Q: What does DFT (r2SCAN) give for ordered Pb4CdTe0.5S1.5Se3 in Pm?
A: The calculated E_g is 0.65 eV.

Q: What does hybrid DFT (HSE06) give for In3Al2As3Sb2 in Imm2?
A: The volume per atom is 28.6 Å³ per atom.

Task: estimate the OFR2 result for V3SiGe5 in C2.
Answer: near-Fermi-level density of states (DOS, window half-width ≈ 0.4 eV) 0.501 states/eV per atom

Task: estimate the r2SCAN+SOC result for Zn substituting for Sn in Y5Sn3 in P63/mcm (1 in 12).
Answer: near-Fermi-level density of states (DOS, window half-width ≈ 0.4 eV) 0.622 states/eV per atom

Task: estimate the DFT-PBEsol result for Pd2La2Ca in P4/mbm.
Answer: incompressibility 60 GPa

Q: What does DFT (r2SCAN) give for a (10-10)-oriented film of CaSr4Ba7 (about 12 Å thick, orientation given in the ordered crystal's axes, with europium in place of the outermost barium)?
A: The near-Fermi-level density of states (DOS, window half-width ≈ 0.2 eV) is 0.921 states/eV per atom, the near-E_F spin polarization is 5.35 % and the max. atomic spin moment m_s is 7.467 Bohr magnetons.

Q: What does EAM (force field) give for Al4Ag4Cu in I4/mmm?
A: The G_VRH is 35.92 GPa, the Hill-averaged Young's modulus is 97.74 GPa, the c11 is 171.7 GPa, the c12 is 77.06 GPa, the c13 is 101.0 GPa and the c33 is 149.3 GPa.

Q: What does DFT (LDA) give for AlNiNO(100) surface in P4/nmm (thickness t = 7.1 Å)?
A: The near-Fermi-level density of states (DOS, window half-width ≈ 0.2 eV) is 0.513 states/eV per atom.

Q: What does optB88-vdW give for ordered Ga0.5Al2.5N2P in P3m1?
A: The calculated energy gap between occupied and unoccupied states is 0.000 eV.

Q: What does DFT (r2SCAN) give for Pb substituting for Ge (site 1 of 2) in Y8Ge5Te in I-4 (1 in 10)?
A: The near-Fermi-level density of states (DOS, window half-width ≈ 0.4 eV) is 0.672 states/eV per atom.

Task: estimate the DFT-PBEsol result for Hf6CO2 in P-31m.
Answer: volume per atom 15.2 Å³ per atom

Q: What does HSEsol give for Zr4BTe4 in C2/m?
A: The calculated E_g is 0.00 eV.

Task: estimate the DFT-PBEsol result for a neutral Te interstitial in BaFeTeO6 in P312 (27-atom cell, from the pure elements) (remark: doubtful).
Answer: energy of formation 3.94 eV

Task: estimate the DFT (r2SCAN) result for the (10-10) surface of MgS in P63mc (3.5 Å film).
Answer: specific surface energy 0.84 J/m^2

Task: estimate the vdW-DF result for NiIrY2(010) surface in P2_1/m (thickness t = 4.1 Å) (remark: doubtful: it includes the strain energy of another functional's geometry).
Answer: specific surface energy 1.55 J/m^2

In the lab, bulk Ni3In (P63/mmc) shows a band gap of 0 eV (a metal, no gap).
Task: estimate the DFT (r2SCAN) result for the (100) surface of Ni3In in I4/mmm (5.7 Å film).
Answer: calculated E_g 0.00 eV

Task: estimate the vdW-DF-C09 result for the (100) surface of Zr2TaSi2 in P4/mbm (17.1 Å film).
Answer: workfunction 3.46 eV

Q: What does SG4 give for a 2D slab of Nb2HfSe6 in C2/m (1 ML)?
A: The workfunction is 5.04 eV.

Q: What does hybrid DFT (HSE06) give for BiSr2F2(101) surface in I4/mmm (thickness t = 11.6 Å)?
A: The calculated E_g is 0.00 eV.

Task: estimate the PET-MAD-S 1.6 (machine-learned potential) result for a neutral palladium-on-tin antisite (Pd_{Sn}) in SnPdZr in P6_3/mmc (36-atom supercell, elemental reference states).
Answer: energy of formation -0.16 eV

Q: What does MACE-MPA-0 (machine-learned potential) give for Au6HfMg5 in C2/m?
A: The heat of formation is -0.58 eV atom⁻¹.

Q: What does hybrid DFT (HSE06) give for La4N2O3(010) surface in C2/m (thickness t = 7.3 Å)?
A: The E_vac − E_VBM is 3.60 eV.

Task: estimate the DFT-PBEsol result for substitutional phosphorus on the nitrogen site (P_{N}) (site 1 of 2) in In3BN4 in P6_3mc (1/16 substitution).
Answer: substitution energy 1.17 eV

Q: What does DFT-PBEsol give for Hf6CN5 in C2/m?
A: The calculated E_g is 0.00 eV.